Crystal, Space group, observed, Functional, Result
BiO(NO3), Aem2, -, r²SCAN+rVV10, CB effective mass mn* within the layers 0.75 m0; electron effective mass mn* (density of states) 1.8 m0; CB effective density of states at 300 K 5.9e+19 per cm³; spacing of the two lowest CBs 0.51 eV; mh* 4.2 m0; effective mass of holes within the layers 2.9 m0
La4ZnSn8, Pmm2, -, r2SCAN, elastic tensor component C44 36.8 GPa; elastic tensor component C55 40.0 GPa; elastic tensor component C66 48.1 GPa
RhTeCl, C2/m, "band gap = 0.7 eV (295 K, transmission EELS excitation onset)", HSE06, calculated Eg^dir 1.73 eV; bandgap calculated with spin–orbit coupling (SOC) 1.63 eV; calculated min. direct gap (incl. SOC) 1.69 eV
Ag2PtBr6, R-3, -, HSE06, calculated E_gap 2.1 eV
KGdCu2F8, I422, -, r²SCAN+U, maximum spin moment within an atomic sphere 6.88 μB
Ti3Au2Zn4, C2/m, -, r2SCAN, formation energy from the elements -0.3 eV per atom
YAuZn, Pnma, -, r2SCAN, "optical dielectric constant (real part, 633 nm) -8.7; dielectric loss factor ε″ at 633 nm wavelength 12"
Ta2NbRh, Fm-3m, -, r2SCAN, "ε″ (interband, 3 eV) 19; ε″ (interband, 5 eV) 14"
Rb3AuCl2, I4/mmm, -, r²SCAN+rVV10, electron effective mass mn* (density of states) 2.1 m0; CB effective density of states at 300 K 7.4e+19 per cm³; spacing of the two lowest CBs 1.03 eV; mh* 1.1 m0; valence-band density-of-states effective mass 4.2 m0; valence-band effective DOS at 300 K 2.1e+20 per cm³
PdRhTe4, P2/m, -, r²SCAN+rVV10, electronic density of states N(EF) with SO coupling 0.33 per eV per atom
U3Pd3Sb4, I-43d, -, r2SCAN, Vzz at the Sb nucleus -14.3 ×10²¹ V/m²; EFG asymmetry (Sb) 0.15; Sb NQCC (absolute value) 188 MHz; highest ν_NQR(Sb) 56.1 MHz
LaPO4, Pnma, LaPO4 (P21/c): band gap = 8.7 eV, HSE06, calculated Eg^dir 6.70 eV; bandgap calculated with spin–orbit coupling (SOC) 6.69 eV
La6SnTe5, C2/m, -, r²SCAN+rVV10, mean atoms-in-molecules (AIM) charge on La 1.51 e; mean atoms-in-molecules (AIM) charge on Sn -1.87 e; mean atoms-in-molecules (AIM) charge on Te -1.44 e
perovskite TbScO3, -, -, r2SCAN, average atomic basin volume of terbium from Bader analysis 13.8 Å3; average atomic basin volume of scandium from Bader analysis 8.1 Å3; average atomic basin volume of oxygen from Bader analysis 13.2 Å3
Ti2Mn2Sn, Cmmm, -, r2SCAN, "optical dielectric constant (real part, 633 nm) 2.6; dielectric loss factor ε″ at 633 nm wavelength 17"
Co2PtNb4Se12, C2/m, -, r²SCAN+rVV10, mean atoms-in-molecules (AIM) charge on Co 0.26 e; mean atoms-in-molecules (AIM) charge on Pt -0.07 e; mean atoms-in-molecules (AIM) charge on Nb 1.61 e; mean atoms-in-molecules (AIM) charge on Se -0.57 e
LiNpRh2, P4/mmm, -, r2SCAN, mean atomic volume 16 A^3/atom
BaNiSn2, R-3m, -, r2SCAN, ωp 4.04 eV; rms band velocity at the Fermi level 6.54 ×10⁵ m/s; interconnect figure of merit ρλ 20.2 ×10⁻¹⁶ Ω m²; minimum plasma energy ħω_p 2.86 eV; max. plasma freq. 4.52 eV; resistivity–mean free path product along the best axis 16.4 ×10⁻¹⁶ Ω m²
Mg8IrBi2, C2/m, -, r2SCAN, "optical dielectric constant (real part, 633 nm) 2.5; dielectric loss factor ε″ at 633 nm wavelength 27"
Sr2PtAgIn4, Amm2, -, r2SCAN, ρ × λ (worst axis) 22.9 ×10⁻¹⁶ Ω m²
Cr2Co3Ir3, P-6m2, -, r2SCAN, spectral reflectance R(λ) at 450 nm 64 %; spectral reflectance R(λ) at 550 nm 68 %; spectral reflectance R(λ) at 633 nm 67 %; spectral reflectance R(λ) at 650 nm 67 %
Tb2CBrCl, P3m1, -, r²SCAN+rVV10, hole effective mass in the ab plane 0.85 m0; effective hole mass along the crystallographic c axis 34 m0
Ca8ZnIn2, C2/m, -, r2SCAN, Zn atomic magnetic moment μ(Zn) 0.14 μB; In atomic magnetic moment μ(In) 0.03 μB
Sr7Sn(BO3)6, R-3, -, r2SCAN, shear elastic modulus 39.9 GPa; modulus of elasticity in tension 100 GPa; negative ratio of transverse to axial strain 0.26; volumetric mass density 4.34 g/cm³; bulk modulus (K) 66.7 GPa; universal anisotropy factor AU 0.25
Li2Pd3Ge, P-3m1, -, r2SCAN, hyperbolic bandwidth 0.00 eV; interband ε2 averaged over 800–2500 nm 37
C3H6N10O, P21/c, -, r²SCAN+rVV10, electron effective mass along the a axis 3.2 m0
Ba5Rh2Ag, I4/mcm, -, r2SCAN, shear elastic modulus 6.0 GPa; modulus of elasticity in tension 16.5 GPa; negative ratio of transverse to axial strain 0.37; volumetric mass density 5.87 g/cm³; bulk modulus (K) 21.7 GPa; universal anisotropy factor AU 0.28
Na2CaZnBi2, Pmc21, -, r²SCAN+rVV10, Vzz at the Ca nucleus 0.81 ×10²¹ V/m²; EFG asymmetry (Ca) 0.46; Ca NQCC (absolute value) 0.800 MHz; highest ν_NQR(Ca) 0.168 MHz; Vzz at the Zn nucleus 2.32 ×10²¹ V/m²; EFG asymmetry (Zn) 0.93
C6H10N18O4, P21/c, -, HSE06, calculated E_gap 3.1 eV
MgCuZn4, Pmma, -, r2SCAN, "optical dielectric constant (real part, 633 nm) -14; dielectric loss factor ε″ at 633 nm wavelength 30"
InSnSe2, I4mm, -, r²SCAN+rVV10, ρ × λ (worst axis) 39.8 ×10⁻¹⁶ Ω m²
La2Pd5Sn3, Ibam, -, r2SCAN, closest Pd–Sn contact distance 2.59 Å; closest La–Pd contact distance 3.13 Å